According to DD-RSH-CAM, a neutral Al-on-Na antisite in NaAlH4 (I41/a) (60-atom cell) has a calculated max. energy gap near EF of 4.474 eV and a calculated energy gap between occupied and unoccupied states of 4.474 eV.

According to HSE, Ga substituting for Pb in RbPb2Br5 (Fmmm) (1 in 8) has a calculated max. energy gap near EF of 1.533 eV, a calculated energy gap between occupied and unoccupied states of 1.482 eV, a total spin moment per cell of 1 μ_B and a largest atomic spin magnetic moment of 0.378 μ_B. Measurements on undoped RbPb2Br5 (tetragonal (NH4)Pb2Br5 type, I4/mcm) find an optical gap of 3.36 eV (powder, 300 K, diffuse reflectance UV-Vis).

At the HSE level, MgCd2Te3 (P3m1) shows a calculated max. energy gap near EF of 1.875 eV and a calculated energy gap between occupied and unoccupied states of 1.875 eV.

At the HSE level, Te substituting for As in In2AlPAs2 (I-4m2) (10% Te) shows a calculated max. energy gap near EF of 1.214 eV and a calculated energy gap between occupied and unoccupied states of 0.000 eV.

At the HSE12s level, rhombohedral SnSrO3 (R-3c, No. 167) shows a calculated max. energy gap near EF of 3.843 eV and a calculated energy gap between occupied and unoccupied states of 3.843 eV. As measured, SnSrO3 (Pnma) has a band gap of 3.9 eV (powder, 295 K, UV-Vis-NIR reflectance).

At the B3LYP level, the point defect Ga_Al in chalcopyrite AlAgTe2 (substitution level 1/8) shows a calculated max. energy gap near EF of 1.997 eV and a calculated energy gap between occupied and unoccupied states of 1.997 eV. In the lab, undoped AlAgTe2 (chalcopyrite, I-42d) shows a band gap of 2.2 eV.

At the HSE level, the point defect H_i^{0} in tetragonal Ga3InP2As2 (P-4m2, No. 115) (32-atom simulation cell) shows a calculated max. energy gap near EF of 1.173 eV and a calculated energy gap between occupied and unoccupied states of 0.000 eV.

At the DD-RSH-CAM level, the point defect Sr_Ba in orthorhombic SnTiBa2O6 (Amm2, No. 38) (substitution level 1/6) shows a calculated max. energy gap near EF of 5.117 eV and a calculated energy gap between occupied and unoccupied states of 5.117 eV.